Simulation summary

With AM05, we obtain for NbMo7 [P4/mmm] a density of states within about 0.2 eV of the Fermi level of 0.515 states/eV per atom.
With HSE06, we obtain for Ga2HfN2Ta3 [#156] (remark: doubtful: it includes the strain energy of another functional's geometry) a formation energy of -0.8 eV/atom.
With r²SCAN+D4, we obtain for AlBGa2P4 [#38] (uniaxially strained by -1.5% along [010]) (remark: without LO-TO splitting) a highest zone-center phonon of 631 cm-1.
With PBEsol, we obtain for AlP2 [#191] a density of states within about 0.2 eV of the Fermi level of 0.415 states/eV per atom and a mean Fermi velocity of 11.65 10⁵ m/s.
In the lab, unstrained PbS (Fm-3m) shows a volume of 25.98 Å³/atom (200 K, diffraction). With r²SCAN+rVV10, we obtain for galena (PbS) [Fm-3m] (-1.5% uniaxial strain along [110]) a volume of 26 Å³/atom.
With PET-MAD-S 1.6 (machine-learned potential), we obtain for CdSSb4Tl4 [#160] an elastic constant C44 of 13.03 GPa, a Poisson's ratio (Hill average) of 0.339, a longitudinal speed of sound in a polycrystal of 2.970 km/s, a transverse speed of sound in a polycrystal of 1.466 km/s and an elastic Debye temperature of 149.7 K.
With HSE06, we obtain for NiN [F-43m] a calculated band gap of 0.0 eV.
Calculations on PPd5Ti [#123] with TPSS yield a density of states within about 0.2 eV of the Fermi level of 0.590 states/eV per atom.